Computed values

| compound | space group | case | theory | remark | result | measured |
|---|---|---|---|---|---|---|
| NbWSe₄ | P6̄m2 | - | PBE+D3(BJ) | - | density of states within about 0.4 eV of the Fermi energy 0.397 states/eV per atom | - |
| WSTe | - | isolated sheet | r²SCAN | doubtful | IP 5.9 eV | - |
| Hg₂SSe | P3m1 | - | GGA-PBE | doubtful: it includes the strain energy of another functional's geometry | heat of formation -0.2 eV/atom | - |
| Pt₃SSe₅ | P3m1 | phosphorus dopant on a sulfur site (P(S)), substitution level 1/4 | PBE+D3(BJ) | - | lattice parameter along the a axis 3.739 angstrom; unit cell dimension c 14.31 angstrom; mean distance between the dopant and its 3 nearest neighbours 2.436 angstrom; ΔV_atom/V_atom -0.330 % | - |
| MgZnO₂ | Pmn2₁ | +0.8% equibiaxial strain in (001) ∥ hexagonal {0001} | PBEsol+D3(BJ) | - | calculated largest spacing between adjacent energy levels near the Fermi level 2.017 eV; calculated gap between the highest occupied and lowest unoccupied levels 2.017 eV | MgZnO2 (alloy, P63mc): band gap = 4.5 eV (film) |
| FeI₂ | P3̄m1 | neutral interstitial iron (Feᵢ), iodine-rich, 24 atoms/cell | PET-OMat-S (machine-learned potential) | doubtful: it includes the strain energy of another functional's geometry | ΔEf 2.0 eV | - |
| InAlO₃ | Cm | - | LDA | - | heat of formation -2.4 eV/atom | - |
| cubic diamond (C) | - | neutral interstitial carbon (Cᵢ), cell size N_atoms = 54 | GGA-PBE | - | maximum displacement of a host atom from its unrelaxed position 0.633 angstrom | - |
| Co2GeSi | P21 | (100) surface, 9.0 Å film | GGA-PBEsol | - | workfunction 4.6 eV | - |
| Hf₄C₃N | Pm3̄m | neutral vacancy on the nitrogen sublattice (V(N)), cell size N_atoms = 32 | LDA | - | density of states within about 0.4 eV of the Fermi energy 0.215 states/eV per atom | - |
| Cd3S2Se | P3m1 | - | GGA-PBE | - | calculated energy gap 0.7 eV | - |
| β-GaAlO₃(100) slab | - | 5.8 Å slab | PET-MAD-S 1.6 (machine-learned potential) | - | surface energy per unit area 0.8 J/m^2 | - |
| Sr₃CaMg₈ | P3m1 | - | GGA-PBE | doubtful: it includes the strain energy of another functional's geometry | heat of formation -0.1 eV/atom | - |
| C15 Laves phase BaPd₂ | Fd3̄m | silver dopant on a palladium site (Ag(Pd)), substitution level 1/16 | r²SCAN | doubtful | density of states within about 0.4 eV of the Fermi energy 0.295 states/eV per atom | - |
| Sn2GeSeTe2 | P3m1 | - | GGA-PBE | - | lattice parameter along the a axis 4.330 angstrom; unit cell dimension c 10.97 angstrom; mass per unit volume 6.003 g/cm3; mean nearest-neighbour distance 2.941 angstrom; minimum interatomic distance 2.890 angstrom | - |
| CuAl₃ | P4/mmm | cadmium dopant on an aluminum site (Cd(Al)) (next to 12 Al), substitution level 1/24 | r2SCAN+SOC | doubtful: it includes the strain energy of another functional's geometry | substitution energy 0.8 eV | - |